| crystal | space group | case | theory | remark | result | lab value |
|---|---|---|---|---|---|---|
| SbBr3 | R-3 | sheet, 4 layers | PBE0@PBE | - | calculated bandgap 4.13 eV | - |
| RuCoAl2 | R-3m | Fe substituting for Co, 1 in 8 | LDA | - | electronic DOS in a window of about ±0.4 eV centered on the Fermi energy 0.613 states/eV per atom; spin polarization P close to the Fermi level -17.30 %; net spin magnetic moment per cell 2.495 μ_B; largest atomic spin magnetic moment 1.671 μ_B | - |
| Pb$_{2}$SnSSe$_{2}$ | P3m1, no. 156 | (11$\bar{2}$0) slab, 8.6 Å film | HSE06 | - | electron affinity 3.32 eV | - |
| In$_{3}$Ga$_{3}$Al$_{2}$N$_{8}$ | Cm, no. 8 | - | PBE | - | electron effective mass m* 0.12 m0 | - |
| CoPt$_{2}$Ni | Pmmm, no. 47 | (110) slab, 8.6 Å film | PBE | - | magnetization M 0.84 μB per atom | - |
| TiNbGe$_{4}$ | F222, no. 22 | (110) slab, 8.7 Å film | PBE | - | workfunction 4.06 eV | - |
| Re$_{3}$Te$_{2}$Se$_{2}$Br | P$\bar{1}$, no. 2 | two-dimensional crystal, 1 layer | PET-OMat-S+D3(BJ) (machine-learned potential) | - | formation energy -0.24 eV per atom | - |
| Sc$_{2}$Ge$_{2}$SeS$_{4}$ | P3m1, no. 156 | - | rVV10 | - | formation energy -1.21 eV per atom | - |
| Ti$_{3}$W | Fm$\bar{3}$m, no. 225 | - | PBEsol | - | electronic DOS in a window of about ±0.4 eV centered on the Fermi energy 1.803 states/eV per atom | - |
| Ge2Sn | P3m1 | - | revTPSS | doubtful | electronic DOS in a window of about ±0.4 eV centered on the Fermi energy 0.093 states/eV per atom | - |
| TaTi3Si4 | Pmmm | - | PBEsol | - | formation energy -0.54 eV per atom | - |
| Ag$_{2}$Al$_{5}$ | R$\bar{3}$m, no. 166 | neutral N interstitial defect, 28-atom cell, Ag-rich | MACE-MPA-0 (machine-learned potential) | - | E$_{form}$ -1.05 eV | - |
| Al$_{3}$GaN$_{4}$ | Cm, no. 8 | - | HSE06 | - | calculated bandgap 4.68 eV | Al0.75Ga0.25N (alloy, wurtzite, P63mc): band gap 5.25 eV (film, 300 K, deep-UV photoluminescence) |
| PbGeSSe | Pmn21 | (110) surface, 7.6 Å film | PET-OMat-S (machine-learned potential) | - | surface energy 0.23 J m⁻² | - |
| RbLiF2 | C2/c | (001) surface, 7.7 Å film | PBEsol | - | electron affinity 0.85 eV | - |
| GaAl$_{2}$As$_{3}$ | P3m1, no. 156 | neutral As antisite on the Ga site, 24-atom cell, from the pure elements | LDA | - | E$_{form}$ 2.04 eV | - |
| BNbO4 | I41/amd | (110) surface, 8.8 Å film | HSE06@PBE | - | calculated smallest valence-to-conduction band gap at the same k-point 4.784 eV | - |
| Fe$_{3}$Co | - | slab cut parallel to the (010) plane, about 8 Å thick ({110} on the underlying cubic axes), with Mn for the outermost Co | r2SCAN | - | electronic DOS in a window of about ±0.2 eV centered on the Fermi energy 0.761 states/eV per atom; spin polarization P close to the Fermi level -64.33 %; largest atomic spin magnetic moment 3.654 μ_B | - |
| Y$_{2}$Sc$_{3}$N$_{5}$ | C2/m, no. 12 | - | r2SCAN | doubtful | electron effective mass m* 0.22 m0 | - |
| InGaS$_{3}$ | R3c, no. 161 | (11$\bar{2}$0) slab, 6.4 Å film | HSE06@PBE | - | electron affinity 4.82 eV | - |
| CuAu | C2/m, no. 12 | (010) slab, 13.7 Å film | PET-MAD-S 1.6 (machine-learned potential) | - | surface energy 1.32 J m⁻² | - |
| Cd2SeTe | R3m | - | PBEsol | doubtful: the gap is so narrow that the bands may be crossed or inverted | calculated bandgap 0.06 eV | - |
| RhPt | R$\bar{3}$m, no. 166 | - | PBEsol | - | formation energy 0.00 eV per atom | - |
| Sc$_{4}$AlRu$_{3}$ | Im$\bar{3}$m, no. 229 | - | PET-OMat-S (machine-learned potential) | - | formation energy -0.53 eV per atom | - |